Q: What does r2SCAN give for NaPd2H [Fd-3m]?
A: The calculated bandgap is 0.00 eV.

Q: What does optB88-vdW give for Pb2TeBr2 [R-3m] (on the lattice of Pb2TeI2)?
A: The minimum optical phonon frequency ω_min at the Γ point (imaginary modes negative) is 31.43 cm^-1.

Task: estimate the PBEsol result for NaClF [I4/mmm, No. 139].
Answer: calculated smallest valence-to-conduction band gap at the same k-point 2.072 eV

Task: estimate the r2SCAN result for ZrSi4C5 [P3m1, No. 156] (on the lattice of TiSi4C5).
Answer: minimum optical phonon frequency ω_min at the Γ point (imaginary modes negative) -32.49 cm^-1, ⟨ε_∞⟩ 9.328 and zero-frequency electronic refractive index (directional average) 3.054

Task: estimate the r2SCAN result for ZrGeO4 [Cmmm] (-0.75% biaxial strain in the (010) plane).
Answer: atomic volume 11.0 Å³/atom
Measurements on unstrained ZrGeO4 (I41/a) find a volume of 10.41 Å³/atom (diffraction).

Q: What does PET-OMat-S (machine-learned potential) give for YRbS2 [P63/mmc, No. 194] (+1.5% biaxial strain in the (10-10) plane)?
A: The atomic volume is 28.2 Å³/atom.
Experiment gives unstrained YRbS2 (R-3m) a volume of 26.95 Å³/atom (302 K, diffraction).

Q: What does r2SCAN give for IrCrTa2 [P4/mmm, No. 123] (at 8 GPa) (remark: without LO-TO splitting)?
A: The highest phonon wavenumber at q = 0 (without LO–TO splitting) is 294 cm^-1.

Q: What does r2SCAN give for Si5C [I-4m2, No. 119] (on the lattice of Ge5C)?
A: The density of states within about 0.2 eV of the Fermi energy is 0.020 states/eV per atom.